Calculated properties

## Cr2SnS4 (space group #74)
r2SCAN results
largest local moment: 2.94 μB
net magnetization: 0.50 T
absolute spin polarisation at the Fermi level: 68 %
lowest energy among non-FM spin configurations, referenced to FM: 7 meV per magnetic atom

## Sr2BiGaO6 (space group #87)
r2SCAN results
magnetic moment: 0.00 Bohr magnetons per atom

## NaCoF3 (space group Cc)
PBE results
volume per atom: 19.3 Å3/atom
measured: NaCoF3 (Pnma): volume = 11.83 Å³/atom (293 K, diffraction)

## tetragonal zirconium dioxide
r²SCAN+rVV10 results
magnetic moment: 0.00 Bohr magnetons per atom